DFT results

Crystal; Symmetry; Theory; Energy of formation [eV/atom]; lab value
hexagonal niobium chromium aluminum carbide Nb12CrAl5C6; P-62m, #189; r²SCAN; -0.52; -
monoclinic lanthanum aluminum arsenide LaAlAs2; P21/c, #14; r2SCAN+rVV10; -1.08; -
orthorhombic sodium cobalt aluminum oxide Na2CoAlO4; Imma, #74; r²SCAN; -2.12; -
orthorhombic tantalum nitride Ta3N4; Cmcm, #63; r²SCAN; -1.19; -
trigonal copper selenide CuSe; P-3m1, #164; r2SCAN+rVV10; -0.12; CuSe (P63/mmc): formation enthalpy = -39.6 kJ/mol, or -0.205 eV per atom (at 298 K, by calorimetry)
cubic strontium oxide Sr4O3; I-43m, #217; r²SCAN; -2.44; -
triclinic C42H22O2N6S8; P-1, #2; HSE06+D3; 0.07; -
NiSb2Te5; P3; r2SCAN+rVV10; -0.12; -
monoclinic zinc indium nitride Zn3InN3; P2/m, #10; r²SCAN; 0.01; -
orthorhombic manganese iron aluminum boride Mn2Fe2AlB4; Immm, #71; GGA-PBEsol; -0.47; -
LaAlSi; I41md; r²SCAN; -0.74; -
tetragonal Y-V-Ni compound YVNi; P-4m2, #115; r²SCAN; -0.04; -